DFT (PBEsol) predicts that Cu<sub>3</sub>FeMg<sub>2</sub> in R-3m (remark: not the ground state) has a formation energy of 0.0 eV/atom.

DFT (r2SCAN) predicts that Mo<sub>2</sub>V<sub>2</sub>O<sub>7</sub> in C2/m has a formation energy of -2.2 eV/atom.

DFT (r2SCAN) predicts that NbMn<sub>2</sub>CaO<sub>6</sub> in P1 has a formation energy of -2.6 eV/atom.

DFT (r2SCAN) gives CaCsSbCl<sub>6</sub> in P312 a formation energy of -1.9 eV/atom.

rev-vdW-DF2 gives InB<sub>3</sub>N<sub>2</sub>Sb<sub>2</sub> in Pmm2 a formation energy of 0.9 eV/atom.

hybrid DFT (HSE06) predicts that CoHf<sub>3</sub>O in Cmcm has a formation energy of -1.2 eV/atom.

DFT (r2SCAN) predicts that In6PAs5 in R3 has a formation energy of -0.4 eV/atom.

hybrid DFT (HSE06) gives Al<sub>2</sub>NP in Pmn2<sub>1</sub> a formation energy of -0.8 eV/atom.

hybrid DFT (HSE06) gives TlLa<sub>2</sub>NaSe<sub>3</sub>S in C2/m (C2/m order with 42% unlike pairs) a formation energy of -1.8 eV/atom.

DFT (PBEsol) gives IrFeLaSi<sub>2</sub> in F222 (F222 order) a formation energy of -0.9 eV/atom.

rSCAN predicts that Cu2ZnGeSe4 in Pmn21 (remark: doubtful: it includes the strain energy of another functional's geometry) has a formation energy of -0.4 eV/atom.

hybrid DFT (HSE06) gives Pt<sub>3</sub>W in Pm-3n a formation energy of -0.2 eV/atom.

MS0 gives Sn6GeSi3 in R3m (remark: doubtful: it includes the strain energy of another functional's geometry) a formation energy of 0.2 eV/atom.

DFT-LDA predicts that ordered SnSe<sub>0.5</sub>Te<sub>0.5</sub> in Cm has a formation energy of -0.3 eV/atom.

optB88-vdW predicts that ordered Mo<sub>0.5</sub>W<sub>0.5</sub>S<sub>1.25</sub>Te<sub>0.75</sub> in P3m1 (remark: doubtful: it includes the strain energy of another functional's geometry) has a formation energy of -0.6 eV/atom.

PET-OMat-S (machine-learned potential) gives Mo<sub>8</sub>Al in I4/mmm a formation energy of -0.1 eV/atom.

DFT-LDA predicts that zinc-blende Si<sub>0.5</sub>Sn<sub>0.5</sub> has a formation energy of 0.1 eV/atom.

SCAN+rVV10 gives HfMo2Se2Te4 in P3m1 (remark: doubtful: it includes the strain energy of another functional's geometry) a formation energy of -0.6 eV/atom.

DFT (PBEsol) predicts that Ta<sub>2</sub>BaK<sub>2</sub>O<sub>7</sub> in I4/mmm has a formation energy of -2.8 eV/atom.

DFT (PBEsol) predicts that Cu2GeP2 in I-42d has a formation energy of 0.0 eV/atom.

TPSS gives Ir<sub>6</sub>VSc in P4/mmm (remark: doubtful: it includes the strain energy of another functional's geometry) a formation energy of -0.6 eV/atom.

AM05 gives InTl<sub>5</sub>Au<sub>6</sub>Ba<sub>2</sub> in Pm (remark: doubtful: it includes the strain energy of another functional's geometry) a formation energy of -0.3 eV/atom.

PET-OMat-S (machine-learned potential) predicts that Y<sub>5</sub>P<sub>4</sub>S in Immm has a formation energy of -1.8 eV/atom.

rev-vdW-DF2 predicts that SnTi<sub>4</sub>S<sub>10</sub> in C2/m has a formation energy of -1.2 eV/atom.

DFT-LDA gives Al<sub>4</sub>Cu<sub>5</sub> in I4/mmm (remark: doubtful: it includes the strain energy of another functional's geometry) a formation energy of -0.2 eV/atom.

DFT (r2SCAN) gives Pt<sub>4</sub>LaSi in Cmmm (remark: doubtful: it includes the strain energy of another functional's geometry) a formation energy of -1.0 eV/atom.

SCAN gives PbLi<sub>2</sub>GeS<sub>3</sub>Se in Cm (remark: doubtful: it includes the strain energy of another functional's geometry) a formation energy of -0.9 eV/atom.

hybrid DFT (HSE06) gives Mg3Cd2BeSe6 in P3m1 a formation energy of -1.1 eV/atom.

DFT (r2SCAN) gives zirconium germanate in Cmmm a formation energy of -2.7 eV/atom.

DFT (r2SCAN) predicts that AlFeRuMn in F-43m (remark: not the ground state; doubtful) has a formation energy of -0.2 eV/atom.

DFT (PBEsol) predicts that Ag<sub>2</sub>BeGeO<sub>4</sub> in I-4 has a formation energy of -1.3 eV/atom.

Measurements on YSn2 (Cmcm) find a formation enthalpy of -195 kJ/mol (give or take 0.043, at room temperature, by calorimetry). DFT (r2SCAN) predicts that YSn2 in P6/mmm has a formation energy of -0.4 eV/atom.